YCuAs2 (P4/nmm, no. 129) was studied in r2SCAN, where its solar-weighted absorptance of a planar surface equals 46 %, its −ε′/ε″ (300 nm) equals 0.21, its optical reflectivity at a wavelength of 300 nm equals 50 %, its visible light transmittance of a film 10 nm thick equals 37 %, its reflectance contrast between polarisations at 300 nm equals 17 points and its middle principal plasma frequency normalised by the highest equals 1.

Zn2PF (I-42d, no. 122) was studied in r2SCAN, where its ΔEf equals -1.0 eV/atom.

Within r²SCAN+rVV10, orthorhombic CoTe2 (Pnnm, no. 58) is found to have a highest magnetic moment on any atom of 1.15 Bohr magnetons, a spontaneous magnetization of 0.18 T, an absolute spin polarisation at the Fermi level of 100 % and a min(E_non-FM) − EFM of 87 meV per magnetic atom.

Within r2SCAN, LuRh2Sn (I4/mmm, no. 139) is found to have an atomic volume of 17 Å^3/atom.

Li2BaSnS4 (I-42m) was studied in r2SCAN, where its mass density equals 3.45 g/cm^3, its energy above the lowest-energy combination of other phases equals -38 meV/atom and its cohesive energy equals 3.99 eV/atom. In the lab, Li2BaSnS4 (I-42m) shows a density of 3.52 g/cm³ (tetragonal, calculated from X-ray cell).

RbPd2As2 (Cmcm, no. 63) was studied in r2SCAN, where its ρph(300 K) along the most conductive axis equals 29.11 micro-ohm cm.

Within r²SCAN+rVV10, TlMgMoO4(OH) (Pna21, no. 33) (spin-restricted) is found to have a mass density of 5.21 g/cm^3 and a cohesive energy of 4.96 eV/atom.

Within HSE06, NaMn2SbSe (I4mm, no. 107) is found to have a calculated minimum vertical gap between the valence and conduction bands of 1.44 eV.

Within r2SCAN, D022 TiAl3 is found to have an atomic volume of 16 Å^3/atom.

Y2IrIn8 (P4/mmm, no. 123) was studied in anisotropic Eliashberg theory in PBEsol, where its anisotropic Eliashberg Tc equals 0.0 K.

AlSF (P-6m2) (gap: HSE06, wavelength: 589, thickness: 500) was studied in PBE with independent particles and HSE06's gap, at 589 nm, where its refractive index n (λ = 589 nm) equals 1.94 and its Δn(589 nm) equals 0.299.

RbPb2Br5 (I4/mcm) was studied in r²SCAN+rVV10, where its atomic volume equals 32 Å^3/atom. Experiment gives RbPb2Br5 (I4/mcm) a volume of 32.05 Å³/atom (diffraction).